{"formula": "La3YBi4", "sg": "#65", "case": "shear strain of +4.5% between the [100] and [001] directions", "xc": "r2SCAN", "lowest optical phonon at the zone centre (negative if imaginary) [cm⁻¹]": 45.94}
{"formula": "hawleyite (CdS)", "case": "-1% [001] uniaxial strain", "xc": "r2SCAN", "energy relative to the unstrained cell [meV/atom]": 0.245, "uniaxial stress, positive in tension [GPa]": -0.252}
{"formula": "Sb2Se2Te", "sg": "#160", "case": "-1% [0001] uniaxial strain", "xc": "rVV10", "volume [Å³ per atom]": 29.9, "lab value": "unstrained Sb2Se2Te (R3m): volume 28.79 Å³/atom (diffraction)"}
{"formula": "NaLiSrSiO4", "sg": "#82", "case": "biaxially strained by -1% in the (001) plane", "xc": "PBEsol", "calculated band gap [eV]": 4.66}
{"formula": "CuInSiS4", "sg": "#82", "case": "biaxially strained by +1% in the (001) plane", "xc": "r2SCAN", "static dielectric constant": 9.1}
{"formula": "MgSc2Hf", "sg": "#65", "xc": "PBEsol", "remark": "doubtful: it relaxed to a cell whose proportions differ from the given one's by over 8%", "density of states within about 0.4 eV of the Fermi level [states/eV per atom]": 1.079}
{"formula": "Sr2AgCu", "sg": "#160", "xc": "r2SCAN", "density of states within about 0.2 eV of the Fermi level [states/eV per atom]": 0.567, "Drude plasma energy (mean over directions) [eV]": 4.080, "Drude plasma energy (in the basal plane) [eV]": 4.133, "resistivity times mean free path, ρλ (mean over directions) [10⁻¹⁶ Ω m²]": 19.37, "resistivity times mean free path, ρλ (in the basal plane) [10⁻¹⁶ Ω m²]": 18.64}
{"formula": "SrLaAu2P2", "sg": "#164", "case": "with the lattice vectors of SrLaPt2P2", "xc": "HSE06", "remark": "without LO-TO splitting", "highest zone-center phonon frequency [cm⁻¹]": 309}
{"formula": "Ta10CoCu", "sg": "C2/m", "xc": "MACE-MPA-0 (machine-learned potential)", "bulk modulus [GPa]": 194}
{"formula": "Ti2CuAg3", "sg": "#187", "case": "biaxially strained by -1.5% in the (11-20) plane", "xc": "HSE06", "density of states within about 0.2 eV of the Fermi level [states/eV per atom]": 0.570, "energy relative to the unstrained cell [meV/atom]": 5.333, "mean in-plane stress, positive in tension [GPa]": -3.789}
{"formula": "Li10N3Br", "sg": "#187", "case": "biaxially strained by +1% in the (0001) plane", "xc": "r2SCAN", "energy relative to the unstrained cell [meV/atom]": 0.638, "mean in-plane stress, positive in tension [GPa]": 1.300}
{"formula": "SrPdO3", "sg": "#12", "case": "with the lattice vectors of BaPdO3", "xc": "r2SCAN", "remark": "without LO-TO splitting", "highest zone-center phonon frequency [cm⁻¹]": 587}
{"formula": "HfSi5C6", "sg": "#146", "case": "biaxially strained by +3% in the (0001) plane", "xc": "GFN1-xTB (tight binding)", "volume [Å³ per atom]": 12.6}
{"formula": "Mg5ZnS2Te4", "sg": "#8", "xc": "evGW0@PBEsol", "calculated band gap [eV]": 2.93}
{"formula": "AlLaSn", "sg": "#139", "xc": "PBEsol", "volume [Å³ per atom]": 25.9}
{"formula": "K2TlInI4", "sg": "P2/m", "xc": "PBEsol", "elastic Debye temperature [K]": 113.4}
{"formula": "Rh2CuAl3", "sg": "#156", "xc": "optB88-vdW", "density of states within about 0.2 eV of the Fermi level [states/eV per atom]": 0.561}
{"formula": "Mg2PtSi2", "sg": "P4/mbm", "xc": "PBEsol", "volume [Å³ per atom]": 16.7}
{"formula": "Co2In2Ge", "sg": "#164", "xc": "PBEsol", "bulk modulus [GPa]": 132}
{"formula": "TiCoSb", "sg": "#129", "xc": "PBEsol+DMFT", "largest lasting moment of a d shell in the paramagnet [μB]": 0.263, "largest instantaneous moment of a d shell [μB]": 1.657, "mass enhancement of the quasiparticles": 1.540}
{"formula": "Au2Cu2SnSb", "sg": "#107", "case": "biaxially strained by +1% in the (001) plane", "xc": "PBEsol", "remark": "doubtful", "energy relative to the unstrained cell [meV/atom]": 0.681}
{"formula": "InHBr", "sg": "Immm", "xc": "PBEsol", "lattice constant a [Å]": 4.332, "lattice constant b [Å]": 4.705, "density [g/cm³]": 4.158, "mean distance to the nearest neighbour [Å]": 2.237}
{"formula": "Zr4CoNi", "sg": "#97", "xc": "HSE06", "volume [Å³ per atom]": 18.2}
{"formula": "Hf2CGe", "sg": "R3m", "xc": "LDA", "density of states within about 0.2 eV of the Fermi level [states/eV per atom]": 0.402, "mean Fermi velocity [10⁵ m/s]": 5.737}